Calculated properties

formula, symmetry, method, remark, ω_max(Γ) [1/cm], lab value
Sr(SCN)2, C2/m, r2SCAN meta-GGA, without LO-TO splitting, 2110, -
NaScMo2O8, "P-3m1, trigonal", r2SCAN meta-GGA, without LO-TO splitting, 984, -
NaClO3, P213, r2SCAN meta-GGA, without LO-TO splitting, 992, highest zone-centre phonon 984 cm⁻¹ (Raman)
ZrV2O6F2, P-3m1, r2SCAN meta-GGA, without LO-TO splitting, 1030, -
AgYS2, "R-3m, rhombohedral", r2SCAN meta-GGA, without LO-TO splitting, 277, -
LiZnInS2, "R3m, rhombohedral", r2SCAN meta-GGA, without LO-TO splitting, 307, -
AgRhS2, "R3m, rhombohedral", r2SCAN meta-GGA, without LO-TO splitting, 384, -
PdGeS, "Pca21, orthorhombic", r2SCAN meta-GGA, without LO-TO splitting, 353, -